Band gap, by material and method

stannite-type Cu2ZnGeS4: calculated: LDA 0.45 eV; mBJ 1.16 eV; r2SCAN 0.78 eV | experiment: 2.25 eV (stannite, 300 K, direct)
Zr2Fe (I4/mcm): calculated: HSE06 0.00 eV; LDA 0.00 eV; PBE 0.00 eV | experiment: 0 eV (a metal, no gap)
monoclinic InGaO3 (C2/m): calculated: LDA 1.50 eV; PBEsol 1.60 eV; PBE 1.51 eV | experiment: 3.3 eV (β-Ga2O3 type, approximate)
tetragonal Cr2B: calculated: HSE06 0.00 eV; PBE 0.00 eV; LDA 0.00 eV | experiment: 0 eV (tetragonal, metallic, no gap)
filled skutterudite YbFe4P12: calculated: r2SCAN 0.00 eV | experiment: 0 eV (a metal, no gap)
BaIn2O4 (P21/c): calculated: PBE0 3.50 eV; PBEsol 1.36 eV; HSE06 2.74 eV | experiment: 2.8 eV (monoclinic, powder, diffuse reflectance)
rock-salt YN: calculated: GW (G0W0@LDA) 0.84 eV; PBE 0.21 eV; LDA 0.00 eV | experiment: 1.5 eV
CaMg2AlN3 (P63/mmc): calculated: HSE06 2.34 eV; r2SCAN 1.73 eV | experiment: 3.54 eV (hexagonal layered, split Al site, powder, 300 K, diffuse reflection spectroscopy)